First-principles data

* ordered Mg<sub>0.5</sub>Zn<sub>0.5</sub>Se (P-6m2): PET-MAD-S 1.6+D3(BJ) (machine-learned potential) formation energy -1.0 eV per atom
* Ge<sub>2</sub>Pu (P6/mmm): LDA (remark: not the ground state) magnetic moment 1.8 μB per atom
* Fe<sub>2</sub>NiO<sub>6</sub>Ti (R3): r2SCAN-L (remark: doubtful: it includes the strain energy of another functional's geometry) formation energy -1.8 eV per atom
* Cu2SiTe4 (I-42m): PBEsol density of states within about 0.2 eV of the Fermi level 0.581 states/eV per atom
* B8 BaO: evGW0@r2SCAN computed band gap 3.9 eV; vs experiment: BaO (rocksalt, Fm-3m): band gap = 4.0 eV
* Al<sub>4</sub>Ni<sub>2</sub>PtW (R3m), [11-20] axis strained by +2.25%, remaining dimensions unchanged: r2SCAN density of states within about 0.2 eV of the Fermi level 0.536 states/eV per atom, energy relative to the unstrained cell 5.992 meV/atom, uniaxial stress, positive in tension 6.198 GPa
* FeO<sub>6</sub>Pb<sub>2</sub>Ta (Pmm2), under uniaxial strain of +2% in the [001] direction: PBEsol (remark: not the ground state) density of states within about 0.2 eV of the Fermi level 0.298 states/eV per atom, spin polarisation near the Fermi level -50.27 %, largest spin moment on one atom 3.421 μB, energy relative to the unstrained cell 2.147 meV/atom, uniaxial stress, positive in tension 2.644 GPa; vs experiment: unstrained FeO6Pb2Ta (alloy, R3m): ordered moment = 3.08 μB (for Fe, 10 K, neutron powder diffraction)
* NaSe<sub>4</sub>U (R-3m): r2SCAN density of states within about 0.2 eV of the Fermi level 1.067 states/eV per atom
* CoNi<sub>9</sub>Pd<sub>2</sub> (I4/mmm), I4/mmm configuration, 56% heteroatomic pairs: MACE-MPA-0 (machine-learned potential) energy relative to the P4/mmm order 4.600 meV/atom
* BaLi<sub>4</sub>Sb<sub>2</sub> (R-3m): AM05 electron effective mass 0.37 electron masses
* NaP<sub>2</sub>TlZn<sub>2</sub> (P-3m1): PBEsol electron effective mass 0.31 electron masses
* Cl<sub>6</sub>KNaSr<sub>2</sub> (R3): PET-OMAD-S (machine-learned potential) formation energy -2.3 eV per atom
* CoIr<sub>2</sub>PdSi<sub>2</sub> (P3m1): HSE06 magnetic moment 0.3 μB per atom
* MnCo5Ga2 (I4/mmm): PBEsol+DMFT largest lasting moment of a d shell in the paramagnet 3.254 μB, largest instantaneous moment of a d shell 3.483 μB
* O<sub>4</sub>Rb<sub>3</sub>Tc (I-42m): PBEsol volume 21 Å³ per atom
* AsCs<sub>2</sub>F<sub>6</sub>K (Fm-3m): PBEsol bulk modulus 36 GPa
* HfK<sub>2</sub>Li<sub>2</sub>S<sub>4</sub> (C2/m), shear strain of +2.25% between the [010] and [001] directions: HSE06 (remark: doubtful) hole mass (harmonic mean over directions) 0.721 m_e
* InVW (P3m1): MACE-MPA-0 (machine-learned potential) lowest optical phonon at the zone centre (negative if imaginary) 98.87 cm⁻¹
* Rb4TeSSe4 (Cm), +2.4% biaxial strain in the (100) plane: HSE06 volume 37 Å³ per atom
* In (I4/mmm), +3% uniaxial strain along [001], other dimensions held: AM05 density of states within about 0.2 eV of the Fermi level 0.441 states/eV per atom, mean Fermi velocity 15.13 10⁵ m/s
* P<sub>2</sub>PbSi (I-42d): HSE06 formation energy 0.0 eV per atom
* F<sub>6</sub>MnTi (Fm-3m), (111) in-plane biaxial strain of -1.5%: PET-OMat-S (machine-learned potential) volume 16 Å³ per atom
* Ag<sub>3</sub>BaMg<sub>2</sub> (P4/mmm): MVS (remark: doubtful) density of states within about 0.2 eV of the Fermi level 0.417 states/eV per atom
* TaVSe4 (P2/m): r2SCAN+D3(BJ) formation energy -0.9 eV per atom